| Crystal | Space group | System | Method | Remark | Mean atomic volume [A^3/atom] | observed |
|---|---|---|---|---|---|---|
| rhombohedral chromium nickel fluoride CrNiF₆ | No. 148 | -2% biaxial strain in the (0001) plane | GAM | - | 11.8 | - |
| trigonal titanium tin sulfide TiSn₃S₈ | No. 156 | +1% uniaxial strain along [1-100] | r2SCAN+D3(BJ) | - | 22.3 | - |
| tetragonal Ga₈As₇Sb | No. 121 | - | r2SCAN | - | 23.5 | - |
| rhombohedral platinum copper germanide Pt₃CuGe₆ | No. 166 | - | MACE-MPA-0 (machine-learned potential) | - | 18.0 | - |
| 4H-tin disulfide | - | - | rev-vdW-DF2 | - | 23.1 | - |
| orthorhombic AlAsO₄ (aluminum arsenate) | No. 20 | -1% biaxial strain in the (001) plane | r2SCAN | - | 14.9 | unstrained AlAsO4 (P3121): volume 13.68 Å³/atom (diffraction) |
| hexagonal intermetallic CaAg₂ | No. 191 | - | PET-OMat-S (machine-learned potential) | - | 24.0 | CaAg2 (Imma): volume 23.05 Å³/atom (diffraction) |
| CrC2 | P6/mmm | - | LDA | not the ground state; doubtful: it relaxed to a cell whose proportions differ from the given one's by over 8% | 7.7 | - |